Calculated properties

formula & space group & case & functional & cell volume per atom [Å³/atom] & expt. \\
\hline
ZnCaO$_{2}$ & P3m1 & - & BLYP & 15 & - \\
PdNi3GeSi3 & Pm & - & DFT (PBEsol) & 13 & - \\
CrN & P63mc & - & SevenNet-l3i5 (machine-learned potential) & 8 & CrN (Fm-3m): volume 8.92 Å³/atom (diffraction) \\
Ge$_{2}$Si$_{5}$C$_{5}$ & Cm & at 3 gigapascals & DFT (PBE) & 13 & - \\
PdNiSi2 & Pmn21 & - & DFT (r2SCAN) & 13 & - \\
ScLaB$_{2}$O$_{6}$ & R-3 & ε_[11-20] = -1.5%, uniaxial & MACE-MPA-0 (machine-learned potential) & 12 & - \\
TiPtSi & Pnma & -0.8% biaxial strain in the (001) plane & DFT (PBE) & 15 & - \\
In$_{2}$AlScO$_{6}$ & R3 & (10-10) in-plane biaxial strain of +1.2% & DFT (PBEsol) & 11 & - \\
ordered GaAs$_{0.75}$Sb$_{0.25}$ & Cm & - & DFT (PBE) & 26 & - \\
WSSe & R3m & - & DFT (LDA) & 18 & - \\
SnAl$_{4}$O$_{8}$ & C2/m & (001) in-plane biaxial strain of -0.75% & rigid-ion Morse (force field) & 10 & - \\
ordered Pt$_{2}$Ge$_{1.5}$Si$_{1.5}$ & P-6m2 & ε_[11-20] = +3%, uniaxial & DFT (r2SCAN) & 17 & - \\
AlNb$_{4}$N$_{5}$ & C2/m & (100) in-plane biaxial strain of -2% & PET-OMat-S (machine-learned potential) & 10 & - \\
Ni$_{3}$PtCo$_{3}$Fe & P4mm & - & DFT (PBE) & 12 & - \\
ordered ZnS$_{0.75}$Se$_{0.25}$ & Pm & ε_[001] = +0.75%, uniaxial & DFT (LDA) & 19 & - \\
ordered ZrS$_{1.5}$Se$_{0.5}$ & P3m1 & - & DFT (LDA) & 22 & - \\
orthorhombic CaCl$_{2}$ & Pnnm & (100) in-plane biaxial strain of +1% & DFT (PBEsol) & 27 & unstrained CaCl2 (Pnnm): volume 28.09 Å³/atom (diffraction) \\
epsilon-Bi$_{2}$O$_{3}$ & - & (100) in-plane biaxial strain of -1% & PBE+D3 & 18 & unstrained Bi2O3 (Pccn): volume 17.62 Å³/atom (293 K, diffraction) \\
PbRbBr$_{2}$I & P4/mmm & - & DFT (PBE) & 46 & - \\
ScAl & Fd-3m & - & PET-OMat-S (machine-learned potential) & 20 & - \\
SnGe$_{2}$C$_{3}$ & Cc & Cc atomic arrangement & DFT (PBEsol) & 13 & - \\
V$_{3}$FeLi$_{2}$O$_{8}$ & Cmc2$_{1}$ & - & PBE+U & 10 & - \\
Ti$_{3}$C$_{2}$Si & P6$_{3}$/mmc & - & DFT (PBEsol) & 12 & volume 11.89 Å³/atom (diffraction) \\
CsCl-type AlRu & - & - & DFT (LDA) & 13 & volume 13.39 Å³/atom (diffraction) \\